Q: What does r²SCAN give for Ba₂LaRuO₆ (R3̄) (+1% uniaxial strain along [11-20]) (remark: not the ground state)?
A: The maximum site-projected spin moment is 1.819 Bohr magnetons, the strain energy is 0.417 meV/atom and the σ_uniaxial (tensile > 0) is 1.052 GPa.
When unstrained Ba2LaRuO6 (P-1) is measured, the ordered moment is 1.96 μB (powder, for Ru, neutron diffraction).

Task: estimate the r²SCAN result for MnTiF6 (Fm-3m) (-2% uniaxial strain along [111]).
Answer: maximum site-projected spin moment 4.400 Bohr magnetons, strain energy 0.794 meV/atom and σ_uniaxial (tensile > 0) -0.803 GPa

Q: What does r²SCAN give for Fr₂MoCuI₆ (Fm3̄m) (at 1.5 GPa) (remark: not the ground state)?
A: The maximum site-projected spin moment is 2.555 Bohr magnetons.

Task: estimate the optB88-vdW+U result for manganese(II) telluride (Cmc2₁) (+2.4% uniaxial strain along [100]).
Answer: maximum site-projected spin moment 4.537 Bohr magnetons, strain energy 1.699 meV/atom and σ_uniaxial (tensile > 0) 0.696 GPa
In the lab, unstrained MnTe (NiAs type, P63/mmc) shows an ordered moment of 5 μB (for Mn).